Sr9La6Al6Re4O35 (#71) was studied in r2SCAN, where its largest local moment equals 1.09 μB, its saturation magnetization equals 0.00 T and its energy of the lowest non-ferromagnetic order relative to the ferromagnetic state equals -386 meV per magnetic atom.
WNi3Cu2 (#59) was studied in r2SCAN, where its crystallographic density Dx equals 11.68 g/cm³, its signed distance to the hull of all other phases (positive above) equals 16 meV atom⁻¹, its cohesive energy (E_coh) equals 4.98 eV per atom and its total DOS at the Fermi energy equals 0.59 per eV per atom.
RbTlFeCrVO5(PO4) (#12) was studied in r2SCAN, where its net magnetic moment μ equals 0.00 Bohr magnetons per atom.
Mg5Fe3H20 (#82) was studied in r2SCAN, where its modulus of elasticity in shear equals 43 GPa and its Young's modulus equals 105 GPa.
TlFeO(CO3) (#14) was studied in r2SCAN+U, where its E_form equals -1.45 eV per atom.
Sn2O4Se (P21) was studied in r2SCAN+rVV10, where its calculated lowest direct bandgap equals 1.28 eV.
CuNi4O5 (#12) was studied in r2SCAN+U, where its E_form equals -1.13 eV per atom.
SnSiO4 (#63) was studied in r2SCAN+rVV10, where its crystallographic density Dx equals 5.03 g/cm³, its signed distance to the hull of all other phases (positive above) equals 114 meV atom⁻¹ and its cohesive energy (E_coh) equals 5.67 eV per atom.
GdAlO3 perovskite (Pnma) was studied in r2SCAN, where its volume equals 10.4 Å3/atom. In experiments on it, the volume is 10.38 Å³/atom (295 K, diffraction).
Within r2SCAN, Mn2BeC (#166) is found to have an E_form of 0.04 eV per atom.
Within r2SCAN, PtO(OH)2 (#19) is found to have a volume of 8.5 Å3/atom.
Sc2SbTe5 (#12) was studied in r2SCAN+rVV10, where its volume equals 31.6 Å3/atom.